Computed values

| Compound | Space group | Case | Theory | Calculated band gap E<sub>g</sub> [eV] | lab value |
|---|---|---|---|---|---|
| Sc<sub>3</sub>InO | #47 | - | HISS | 0.0 | - |
| CaFeOS | #4 | +2.4% biaxial strain in the (100) plane | HSE | 2.9 | unstrained CaFeOS (polar hexagonal layered, CaZnOS type, P63mc): band gap 1.43 eV (powder, diffuse reflectance UV-visible spectroscopy) |
| Nb<sub>3</sub>Ru<sub>4</sub>Cu | #139 | - | HSE | 0.0 | - |
| CdZn<sub>2</sub>Se<sub>3</sub> | #44 | at 4 GPa | LDA (VWN) | 0.8 | - |
| LaInSiGe | #156 | - | HSE | 0.0 | - |
| Ge<sub>5</sub>Si<sub>3</sub> | #160 | +1.2% uniaxial strain along [11-20] | LDA | 0.4 | - |
| BaSrPCl | R3m | - | DD-PBE0 | 2.4 | - |
| VBr2 | P-3m1 | - | BEEF-vdW | 1.3 | - |
| B<sub>2</sub>AsP | #8 | - | DD-RSH-CAM | 1.8 | - |
| Pb<sub>6</sub>CdSe<sub>7</sub> | #139 | +1% biaxial strain in the (110) plane, other dimensions held | GGA-PBEsol | 0.4 | - |
| Hg<sub>2</sub>GeTe<sub>4</sub> | #82 | +2.25% shear strain between [001] and [100] | r²SCAN | 0.4 | unstrained Hg2GeTe4 (I-4): band gap 0.4 eV (polycrystal, Goldsmid-Sharp estimate from the measured Seebeck maximum) |
| ZrNiCuAl | #164 | - | GGA-PBEsol | 0.0 | - |
| Zn<sub>5</sub>S<sub>3</sub>Se<sub>2</sub> | #160 | - | HSE | 2.6 | - |
| PbLa<sub>2</sub>SnO<sub>6</sub> | #146 | - | HSEsol+SOC | 3.6 | - |
| LaBN<sub>2</sub> | #166 | -2.25% biaxial strain in the (10-10) plane | MS2 | 2.8 | - |
| CuPt-ordered InAlP<sub>2</sub> | #160 | at 2 GPa | r2SCAN+rVV10 | 1.6 | In0.5Al0.5P (zincblende random alloy, F-43m): smallest direct gap 2.6 eV (film, low-temperature optical absorption) |
| aluminum nitride | #216 | -1.5% uniaxial strain along [111] | rSCAN | 3.9 | unstrained AlN (zinc blende, F-43m): band gap 5.34 eV (indirect) |
| Cd<sub>3</sub>Zn<sub>3</sub>S<sub>2</sub>Se<sub>4</sub> | #156 | - | HSE | 1.8 | - |
| MnFeZn4 | P4/mmm | - | HSEsol | 0.0 | - |
| rubidium hexafluororuthenate(V) | #166 | - | r²SCAN | 2.0 | - |
| Cd2ZnHgTe4 | Pm | - | OFR2 | 0.6 | - |
| wurtzite cadmium selenide | #186 | - | HISS | 2.0 | band gap 1.8 eV (0 K) |
| ScAuO<sub>2</sub> | #194 | -0.5% biaxial strain in the (0001) plane | HSE | 3.0 | - |
| FeRu3Ga12 | Amm2 | +3.6% biaxial strain in the (001) plane | AM05 | 0.3 | - |